Q: What does MS-B86bl give for Ag<sub>2</sub>BaCaZn<sub>2</sub> [P-3m1, trigonal]?
A: The volume per atom is 26.2 Å^3/atom.

Task: estimate the Stillinger-Weber (force field) result for S<sub>2</sub>Te<sub>5</sub>Zn<sub>7</sub> [R3m, rhombohedral].
Answer: volume per atom 25.9 Å^3/atom

Q: What does PBEsol give for Al<sub>4</sub>CuNiRh<sub>6</sub> [I4/mmm, tetragonal] (-0.75% biaxial strain in the (100) plane)?
A: The volume per atom is 12.8 Å^3/atom.

Task: estimate the PET-OMat-S (machine-learned potential) result for AsBiHg [R3m, rhombohedral] (remark: doubtful: it relaxed to a cell whose proportions differ from the given one's by over 8%).
Answer: volume per atom 32.2 Å^3/atom

Q: What does AM05 give for GaOSe<sub>2</sub>Y [P4/nmm, tetragonal]?
A: The volume per atom is 19.1 Å^3/atom.

Task: estimate the PET-MAD-S 1.6 (machine-learned potential) result for ordered Ir<sub>3</sub>Si<sub>0.5</sub>Ge<sub>0.5</sub> [I-42m, tetragonal].
Answer: volume per atom 14.0 Å^3/atom

Task: estimate the HSE06 result for BaPt [P6<sub>3</sub>/mmc, hexagonal].
Answer: volume per atom 30.5 Å^3/atom
In the lab, it shows a volume of 30.01 Å³/atom (293 K, diffraction).

Q: What does r²SCAN give for Ir<sub>2</sub>Mg<sub>3</sub> [P-3m1, trigonal]?
A: The volume per atom is 18.0 Å^3/atom.

Q: What does HSE06 give for AuCdNi<sub>2</sub> [P4/mmm, tetragonal] (-1% uniaxial strain along [100])?
A: The volume per atom is 14.3 Å^3/atom.

Task: estimate the SevenNet-l3i5 (machine-learned potential) result for ordered In<sub>0.5</sub>Al<sub>0.5</sub>Sb [P-4m2, tetragonal].
Answer: volume per atom 33.2 Å^3/atom

Task: estimate the LDA result for alpha-quartz SiO2 [P3221] (at 1.5 GPa).
Answer: volume per atom 11.7 Å^3/atom
Experiment gives SiO2 (P3121) at ambient pressure a volume of 12.62 Å³/atom (diffraction).

Task: estimate the HSE06 result for Y4Hf3ZrSb4 [C2/m].
Answer: volume per atom 25.0 Å^3/atom

Task: estimate the r²SCAN result for monoclinic barium bismuthate [C2/m, monoclinic].
Answer: volume per atom 16.6 Å^3/atom
In experiments on it, the volume is 16.51 Å³/atom (diffraction).

Task: estimate the r2SCAN+D3(BJ) result for silicon carbide (SiC) [Cmmm, orthorhombic].
Answer: volume per atom 14.3 Å^3/atom
Measurements on SiC (R3m) find a volume of 10.36 Å³/atom (diffraction).

Q: What does LDA give for B<sub>4</sub>V<sub>3</sub> [Immm, orthorhombic] (+2% uniaxial strain along [100])?
A: The volume per atom is 8.3 Å^3/atom.
As measured, unstrained B4V3 (Immm) has a volume of 8.52 Å³/atom (diffraction).

Q: What does PBEsol give for NbPdGe [P-62m]?
A: The volume per atom is 15.6 Å^3/atom.

Task: estimate the PBEsol result for CaNb<sub>2</sub>O<sub>5</sub> [Pmmn, orthorhombic].
Answer: volume per atom 13.5 Å^3/atom

Task: estimate the MACE-MPA-0 (machine-learned potential) result for Ca2AgAu3In2 [P-4m2].
Answer: volume per atom 21.9 Å^3/atom

Task: estimate the HSE06+D3 result for FI<sub>3</sub> [Cmc2<sub>1</sub>, orthorhombic].
Answer: volume per atom 39.1 Å^3/atom

Task: estimate the r²SCAN result for NaLa2TaS4O2 [P1].
Answer: volume per atom 21.5 Å^3/atom

Task: estimate the HSE06 result for AlIrTiW [F-43m, cubic].
Answer: volume per atom 14.9 Å^3/atom

Task: estimate the AM05 result for CdMgTe<sub>3</sub>Zn [R3m, rhombohedral].
Answer: volume per atom 32.2 Å^3/atom

Q: What does PBEsol give for Al<sub>5</sub>As<sub>6</sub>In<sub>2</sub>Sb [R3m, rhombohedral]?
A: The volume per atom is 25.1 Å^3/atom.

Q: What does r²SCAN give for AlAs<sub>2</sub>GaIn<sub>2</sub>PSb [Cm, monoclinic]?
A: The volume per atom is 26.4 Å^3/atom.